Compound & Space group & Case & experimental value & Functional & Result \\
\hline
CsAg3O4 & P4/mmm & - & - & r²SCAN & theoretical density 5.40 g/cm³; energy above the lowest-energy combination of other phases 57 meV/atom; energy of cohesion 2.98 eV per atom; density of states at the Fermi level 0.17 per eV per atom \\
1T-NiTe2 & P-3m1 & - & - & r²SCAN & net magnetization 0.00 Bohr magnetons per atom \\
CuBrCl & Cmc21 & - & - & r2SCAN+D4 & calculated min. direct gap 0.99 eV \\
ThCr2Si2-type TlCo2S2 & - & - & - & r²SCAN & theoretical density 6.81 g/cm³; energy above the lowest-energy combination of other phases 54 meV/atom; energy of cohesion 3.87 eV per atom; density of states at the Fermi level 0.39 per eV per atom \\
BaSrS2 & R-3m & - & - & r2SCANh & calculated min. direct gap 3.56 eV; theoretical density 3.97 g/cm³; energy above the lowest-energy combination of other phases 14 meV/atom \\
NaSr2OsO6 & P21/c, No. 14 & - & - & r²SCAN & theoretical density 6.00 g/cm³; energy above the lowest-energy combination of other phases -40 meV/atom; energy of cohesion 5.16 eV per atom; density of states at the Fermi level 0.20 per eV per atom \\
KVBr3 & P63/mmc & - & - & r2SCAN+rVV10 & largest atom-resolved magnetic moment 2.47 μ_B; magnetisation μ0M 0.00 T; energy of the lowest non-ferromagnetic order relative to the ferromagnetic state -133.6 meV per magnetic atom \\
ThCuAl & P63mc, No. 186 & - & - & r²SCAN & ΔEf -0.32 eV per atom \\
SmBi3 & P63/mmc, No. 194 & - & - & r2SCAN+rVV10 & theoretical density 10.69 g/cm³; energy above the lowest-energy combination of other phases 134 meV/atom; density of states at the Fermi level 0.51 per eV per atom \\
Li2TiTeO6 & Pnn2 & - & - & r²SCAN & ΔEf -2.19 eV per atom \\
nickel(III) oxide & R-3c, No. 167 & - & - & PBE & net magnetization 0.00 Bohr magnetons per atom \\
ReBe2 & Fd-3m & - & ReBe2 (P63/mmc): density = 11.632 g/cm³ (X-ray density) & r²SCAN & theoretical density 11.61 g/cm³; energy above the lowest-energy combination of other phases 12 meV/atom; energy of cohesion 5.44 eV per atom; density of states at the Fermi level 0.33 per eV per atom \\
Th6RuSi2 & I4/mcm & - & - & r²SCAN & net magnetization 0.00 Bohr magnetons per atom \\
CsSbTeO6 & P312 & - & - & r²SCAN & net magnetization 0.00 Bohr magnetons per atom \\
potassium scandium molybdate & P-3m1, No. 164 & - & - & r²SCAN & volume per atom 17.4 Å3/atom \\
MnCoZnGe & I-4m2, No. 119 & - & - & r²SCAN & theoretical density 8.04 g/cm³; energy of cohesion 3.34 eV per atom; density of states at the Fermi level 0.274 per eV per atom \\
SrCdFe2O6 & P21, No. 4 & - & - & r²SCAN & largest atom-resolved magnetic moment 3.47 μ_B; magnetisation μ0M 0.00 T; abs(P(EF)) 0.0 %; energy of the lowest non-ferromagnetic order relative to the ferromagnetic state -8 meV per magnetic atom \\
K2(NH3)H2 & P-1 & - & - & PBE & ΔEf -0.25 eV per atom \\
Li3FeCr3O8 & C2/m, No. 12 & - & - & r2SCAN+U & theoretical density 4.24 g/cm³; energy above the lowest-energy combination of other phases 60 meV/atom \\
Ne2MoS2 & P3m1, No. 156 & - & - & G0W0 from r2SCAN & lowest direct r2SCAN+G0W0 bandgap 2.40 eV; direct QP gap minus fundamental QP gap (G_0W_0 from r2SCAN) 0.00 eV \\
silver cyanate & P21/m, No. 11 & - & - & HSE06 & calculated min. direct gap 4.67 eV \\
rubidium perchlorate & I-42m, No. 121 & - & RbClO4 (Pnma): volume = 16.82 Å³/atom (diffraction) & rev-vdW-DF2 & volume per atom 19.2 Å3/atom \\
Ti3Fe3SiAs2 & P-62m, No. 189 & - & - & PBE & largest atom-resolved magnetic moment 1.52 μ_B; magnetisation μ0M 0.00 T; abs(P(EF)) 0.0 %; energy of the lowest non-ferromagnetic order relative to the ferromagnetic state -13 meV per magnetic atom \\
V3AsTe3 & P63/m, No. 176 & - & - & r²SCAN & theoretical density 5.95 g/cm³; energy above the lowest-energy combination of other phases 38 meV/atom; energy of cohesion 3.95 eV per atom \\
NaMgBi & P4/nmm, No. 129 & - & - & r2SCAN+rVV10 & ΔEf -0.53 eV per atom \\
AlOsO4 & P2/c, No. 13 & - & - & r²SCAN & theoretical density 8.00 g/cm³; energy of cohesion 5.81 eV per atom \\
As6O5Cl8 & P1, No. 1 & anion: Cl & - & r2SCAN+D4 & reaction energy for hydrolysis to HCl 0.15 eV per H₂O \\
CaCu2S2 & P-3m1, No. 164 & - & - & HSE06 & volume per atom 17.5 Å3/atom \\
CaGe(BO3)2 & R-3, No. 148 & - & - & r²SCAN & ΔEf -2.60 eV per atom \\
BaB2O3F2 & P321, No. 150 & - & - & PBE & volume per atom 11.3 Å3/atom \\
MgIrSi & Pnma & - & - & r²SCAN & net magnetization 0.00 Bohr magnetons per atom \\
La2Pd3Ge5 & Ibam, No. 72 & - & - & r²SCAN & net magnetization 0.00 Bohr magnetons per atom \\